Task: estimate the r2SCAN+U result for the (0001) surface of O3-sodium chromium oxide.
Answer: surface energy 1.35 J/m2

Task: estimate the r2SCAN+rVV10 result for the (1 1 1) surface of CaYBiSe4 in P2/m.
Answer: surface energy 0.48 J/m2

Task: estimate the r2SCAN+rVV10 result for NaTmS2 in R-3m.
Answer: volume 21.5 Å³/atom
Experiment gives it a volume of 21.88 Å³/atom (293 K, diffraction).

Task: estimate the r²SCAN result for the (0 0 1) surface of ordered Ga0.125Al0.875N in Cm.
Answer: surface energy 2.30 J/m2

Q: What does r2SCAN+rVV10 give for BaSrGdBiO6 in P21?
A: The density is 7.36 g/cm³, the energy above competing phases is 10 meV/atom and the cohesive energy is 5.50 eV/atom.

Q: What does r2SCAN, with a core hole give for Zr5TiN6 in C2/m (element: Zr)?
A: The mean Zr 3d5/2 binding energy with a core hole is 179.76 eV and the range of the Zr 3d5/2 binding energies over the sites is 0.01 eV.

Task: estimate the r²SCAN result for the (0001) surface of TiNb2C2 in R-3m.
Answer: work function 4.73 eV

Q: What does r2SCAN+rVV10 give for zinc-blende GaP in F-43m?
A: The volume is 20.1 Å³/atom.
Measurements on GaP (F-43m) find a volume of 20.24 Å³/atom (diffraction).

Task: estimate the r2SCAN+rVV10 result for Ag4Cd in I4/m.
Answer: elongation of the equilibrium shape 1, flatness of the equilibrium shape 1, mean surface energy of the equilibrium shape 1.20 J/m², formation energy of a 5 nm particle 0.119 eV per atom and sphericity of the equilibrium shape 0.95

Q: What does r²SCAN give for cubic antiperovskite MgNi3C?
A: The energy of formation is -0.11 eV/atom.

Task: estimate the r²SCAN result for ordered Hg0.25Zn0.75O in Pmn21.
Answer: density 7.33 g/cm³, energy above competing phases 54 meV/atom and cohesive energy 3.30 eV/atom

Task: estimate the r²SCAN result for KLi2BO3 in Pnma.
Answer: density 2.28 g/cm³, energy above competing phases -4 meV/atom and cohesive energy 5.00 eV/atom
In the lab, KLi2BO3 (Pnma) shows a density of 2.25 g/cm³ (single crystal, calculated from the measured cell, X-ray diffraction).